Sn2AuNi2 [No. 156], at a pressure of 3 GPa; MACE-MPA-0 (machine-learned potential) (remark: without LO-TO splitting); top zone-centre optical mode 228 cm^-1
AlAu8 [No. 139]; r2SCAN (remark: without LO-TO splitting); top zone-centre optical mode 170 cm^-1
Sb4Se3 [R-3m], +2% uniaxial strain along [1-100], other dimensions held; r2SCAN+D3(BJ) (remark: without LO-TO splitting); top zone-centre optical mode 196 cm^-1
CaAl2S4 (calcium thioaluminate) [No. 97]; HSE06 (remark: without LO-TO splitting); top zone-centre optical mode 522 cm^-1
AlFe2Zr2 [No. 71], +1.5% strain applied along the [100] axis; HSE12 (remark: without LO-TO splitting); top zone-centre optical mode 327 cm^-1
CaMg2P2 [P-3m1], -2.4% uniaxial strain along [0001]; PBEsol (remark: without LO-TO splitting); top zone-centre optical mode 326 cm^-1
PbSnZn2Sb4 [No. 82], at a pressure of 1.5 GPa; PET-OMat-S (machine-learned potential) (remark: without LO-TO splitting); top zone-centre optical mode 199 cm^-1
Pb2SiC [P3m1]; r2SCAN (remark: without LO-TO splitting); top zone-centre optical mode 792 cm^-1
Zn5Mg2S5Te2 [No. 160]; PBEsol (remark: without LO-TO splitting); top zone-centre optical mode 388 cm^-1
NiTe [R-3m], +2% uniaxial strain along [1-100]; r2SCAN+D3(BJ) (remark: without LO-TO splitting); top zone-centre optical mode 248 cm^-1
Cs2Na3LiSbAs [Pm]; r2SCAN (remark: without LO-TO splitting); top zone-centre optical mode 279 cm^-1
Cd3HgSeTe3 [No. 160]; LDA (remark: without LO-TO splitting); top zone-centre optical mode 199 cm^-1
AgCsBr2 [No. 129]; PBEsol (remark: without LO-TO splitting); top zone-centre optical mode 164 cm^-1
RuB [P-6m2]; PBEsol (remark: without LO-TO splitting); top zone-centre optical mode 561 cm^-1
ZnCo3 [No. 123]; r2SCAN (remark: without LO-TO splitting); top zone-centre optical mode 279 cm^-1
AgAlO2 [P63/mmc]; PBEsol (remark: without LO-TO splitting); top zone-centre optical mode 782 cm^-1; vs experiment: AgAlO2 (3-layer polytype, R-3m): highest zone-centre phonon = 711 cm⁻¹ (powder, Raman)
Hg4CdMg2S7 [No. 160]; PBEsol (remark: without LO-TO splitting); top zone-centre optical mode 370 cm^-1
AlCu2Rh [No. 216]; MACE-MPA-0 (machine-learned potential) (remark: without LO-TO splitting); top zone-centre optical mode 280 cm^-1
PbO2 (lead dioxide) [No. 58], at a pressure of 3 GPa; MACE-MPA-0 (machine-learned potential) (remark: doubtful; without LO-TO splitting); top zone-centre optical mode 615 cm^-1; vs experiment: PbO2 (P42/mnm) at ambient pressure: highest zone-centre phonon = 653 cm⁻¹ (Raman)
Ti2CaSrO6 [No. 44]; rigid-ion Morse (force field) (remark: without LO-TO splitting); top zone-centre optical mode 880 cm^-1
FeSr2O2F2 [No. 139], -2.4% strain applied along the [110] axis; HSE06 (remark: without LO-TO splitting); top zone-centre optical mode 527 cm^-1
ZnCa2O3 [No. 62]; MACE-MPA-0+D3(BJ) (machine-learned potential) (remark: without LO-TO splitting); top zone-centre optical mode 549 cm^-1
ZrPd3 [Pm-3m]; HSE06 (remark: without LO-TO splitting); top zone-centre optical mode 198 cm^-1
Cu2MgBaP2 [No. 164]; r2SCAN (remark: without LO-TO splitting); top zone-centre optical mode 270 cm^-1
BiCdCs [No. 129], shear strain of +5.4% between the [100] and [001] directions; PBEsol (remark: without LO-TO splitting); top zone-centre optical mode 121 cm^-1
Fe5W [No. 189], in the WNi5 lattice; EAM (force field) (remark: without LO-TO splitting); top zone-centre optical mode 307 cm^-1
WSi [No. 198], in the CrSi lattice; r2SCAN (remark: without LO-TO splitting); top zone-centre optical mode 585 cm^-1
Nb3WMo4 [P4/mmm]; PBEsol (remark: without LO-TO splitting); top zone-centre optical mode 259 cm^-1
Zn3HgS3Te [No. 160], -0.8% strain applied along the [1-100] axis; r2SCAN (remark: doubtful: the cells may differ in a second way, such as a distortion that only some of them made, so their differences needn't come from the stated change; without LO-TO splitting); top zone-centre optical mode 327 cm^-1
CdHg4SeTe4 [No. 160], shear strain of +1.2% between the [11-20] and [0001] directions; Stillinger-Weber (force field) (remark: without LO-TO splitting); top zone-centre optical mode 201 cm^-1
TeO2 (tellurium dioxide) [No. 5], at a pressure of 1.5 GPa; r2SCAN (remark: doubtful: it relaxed to a cell whose proportions differ from the given one's by over 8%; without LO-TO splitting); top zone-centre optical mode 777 cm^-1; vs experiment: TeO2 (alpha-TeO2 tetragonal, P41212) at ambient pressure: highest zone-centre phonon = 784 cm⁻¹ (single crystal, polarized Raman)
ZrPt6Si4 [P-6m2]; HSE06 (remark: without LO-TO splitting); top zone-centre optical mode 457 cm^-1